| compound | space group | case | theory | remark | result | experiment |
|---|---|---|---|---|---|---|
| Fe2 Ga2 Ir1 Ru1 Ti2 | P-4m2, No. 115 | - | DFT-PBEsol | - | density of states within about 0.4 eV of the Fermi level 0.772 states/eV per atom; spin polarisation near the Fermi level -25.09 %; largest spin moment on one atom 0.385 μB | - |
| Nb3Si2 | P4/mbm | Mn substituting for Nb (6-fold site), 1 in 18 | DFT-HSE06 | - | density of states within about 0.4 eV of the Fermi level 0.391 states/eV per atom; spin polarisation near the Fermi level -1.72 %; net spin moment of the cell 4.539 μB; largest spin moment on one atom 3.968 μB | - |
| Ag1 Al2 Cu2 | P4/mbm, No. 127 | - | vdW-DF2 | - | density of states within about 0.4 eV of the Fermi level 0.268 states/eV per atom | - |
| C2 Hf3 S2 Zr1 | P3m1, No. 156 | neutral sulfur on the carbon site (next to 3 Hf and 3 Zr), periodic cell with 32 atoms | DFT-PBEsol | - | density of states within about 0.4 eV of the Fermi level 0.282 states/eV per atom | - |
| Nb1 O1 | Pm-3m, No. 221 | - | SCAN | - | density of states within about 0.4 eV of the Fermi level 0.351 states/eV per atom | - |
| Al2 Au1 Mg8 | Immm, No. 71 | - | HISS | - | density of states within about 0.4 eV of the Fermi level 0.287 states/eV per atom | - |
| Al1 In1 O2 Ti6 | Amm2, No. 38 | - | DFT-PBEsol | - | density of states within about 0.4 eV of the Fermi level 0.645 states/eV per atom; energy of mixing from Ti3InO and Ti3AlO in the Cmcm structure 3.227 meV/atom | - |
| 6R-TaSe2 | - | - | DFT-HSE06 | - | density of states within about 0.4 eV of the Fermi level 0.459 states/eV per atom | - |
| B1 Co2 | I4/mcm, No. 140 | - | DFT-HSE06 | - | density of states within about 0.4 eV of the Fermi level 0.228 states/eV per atom; spin polarisation near the Fermi level -26.24 %; largest spin moment on one atom 1.653 μB | ordered moment = 0.76 μB (tetragonal I4/mcm, for Co, magnetization) |
| Ba1 In4 Ir1 | Pmma, No. 51 | gallium at the indium position (next to 2 Ir), substitution level 1/16 | DFT-HSE06 | - | density of states within about 0.4 eV of the Fermi level 0.296 states/eV per atom | - |
| Ga6 Mg1 Zr1 | P4/mmm, No. 123 | mercury at the gallium position (site 2 of 2), substitution level 1/24 | r²SCAN+SOC | - | density of states within about 0.4 eV of the Fermi level 0.342 states/eV per atom | - |
| Al3 La1 Mn1 | Pm-3m, No. 221 | neutral nitrogen interstitial, periodic cell with 40 atoms | DFT-HSE06 | - | density of states within about 0.4 eV of the Fermi level 0.244 states/eV per atom | - |
| Nb3W5 | Im-3m | - | DFT-HSE06 | - | density of states within about 0.4 eV of the Fermi level 0.440 states/eV per atom | - |
| Au1 Pd5 Sr8 | I-4, No. 82 | silver at the palladium position (site 1 of 2), 5% Ag substitution | TASK | - | density of states within about 0.4 eV of the Fermi level 0.431 states/eV per atom | - |
| CrTa2NbC4 | R3m | Mn substituting for Nb, 1 in 4 | DFT-r2SCAN | - | density of states within about 0.4 eV of the Fermi level 0.338 states/eV per atom; spin polarisation near the Fermi level 18.07 %; net spin moment of the cell 12.94 μB; largest spin moment on one atom 3.304 μB | - |
| Au1 Ni1 Pd1 Sn2 | P3m1, No. 156 | - | HSEsol | - | density of states within about 0.4 eV of the Fermi level 0.257 states/eV per atom | - |
| Mo4 Re1 S8 Se2 | Cm, No. 8 | - | HSE06+D3(BJ) | - | density of states within about 0.4 eV of the Fermi level 0.325 states/eV per atom | - |
| Al3 Pt1 Y4 | Pmm2, No. 25 | neutral missing platinum atom, periodic cell with 32 atoms | OFR2 | - | density of states within about 0.4 eV of the Fermi level 0.884 states/eV per atom | - |
| Ga2 La3 Rh4 | C2/m, No. 12 | neutral lanthanum self-interstitial, periodic cell with 27 atoms | DFT-PBEsol | - | density of states within about 0.4 eV of the Fermi level 0.634 states/eV per atom | - |
| Co1 Fe1 Ni3 | P3m1, No. 156 | ruthenium at the cobalt position (next to 6 Co, 3 Fe and 3 Ni), 12.5% Ru substitution | DFT-r2SCAN | doubtful: the cells may be in different spin or electronic states, so their differences needn't come from the stated change | density of states within about 0.4 eV of the Fermi level 0.953 states/eV per atom; spin polarisation near the Fermi level -66.58 %; net spin moment of the cell 52.53 μB | - |
| Zr4GaGe7 | C2 | Pb substituting for Ga, 1 in 4 | HSE12 | - | density of states within about 0.4 eV of the Fermi level 0.177 states/eV per atom | - |
| La9Al3O2 | P-3m1 | N substituting for O, 1 in 4 | DFT-PBEsol | - | density of states within about 0.4 eV of the Fermi level 0.954 states/eV per atom | - |
| BaYMn4P4 | P4/mmm | neutral P vacancy (4-fold site), 40-atom cell | DFT-r2SCAN | - | density of states within about 0.4 eV of the Fermi level 0.480 states/eV per atom; spin polarisation near the Fermi level 1.67 %; net spin moment of the cell 36.04 μB; largest spin moment on one atom 2.927 μB | - |
| Ir1 O4 Ti1 | I4_1md, No. 109 | - | DFT-HSE06 | doubtful: the average over energy may be far from the value at the Fermi level itself, and can even change the other way | density of states within about 0.4 eV of the Fermi level 0.277 states/eV per atom | - |
| Cd3PtAu2 | P4/mmm | - | DFT-r2SCAN | - | density of states within about 0.4 eV of the Fermi level 0.295 states/eV per atom | - |
| Ga3 La2 Pd4 Si1 | C222, No. 21 | - | r²SCAN+rVV10 | - | density of states within about 0.4 eV of the Fermi level 0.549 states/eV per atom | - |
| Al1 Se2 Y4 | Cmcm, No. 63 | - | WC | - | density of states within about 0.4 eV of the Fermi level 0.699 states/eV per atom | - |
| La4 Sn3 | I-43d, No. 220 | - | optB88-vdW | - | density of states within about 0.4 eV of the Fermi level 0.687 states/eV per atom | - |
| δ-MoN | P63mc | K substituting for Mo (site 2 of 2), 1 in 16 | DFT-HSE06 | doubtful: the cells may differ in a second way, such as a distortion that only some of them made, so their differences needn't come from the stated change | density of states within about 0.4 eV of the Fermi level 0.239 states/eV per atom | - |
| Al3 Ce1 Pd2 | P6/mmm, No. 191 | - | DFT (LDA) | - | density of states within about 0.4 eV of the Fermi level 1.695 states/eV per atom; spin polarisation near the Fermi level 27.52 %; largest spin moment on one atom 0.321 μB | ordered moment = 0.38 μB (for Ce, neutron diffraction) |
| Al5 As1 N4 | Cm, No. 8 | tin at the aluminum position (next to 4 N), substitution level 1/15 | SOGGA | - | density of states within about 0.4 eV of the Fermi level 0.101 states/eV per atom | - |
| Ba1 Cu1 O2 | P4/mmm, No. 123 | neutral missing oxygen atom, periodic cell with 32 atoms | DFT-r2SCAN | - | density of states within about 0.4 eV of the Fermi level 0.196 states/eV per atom | - |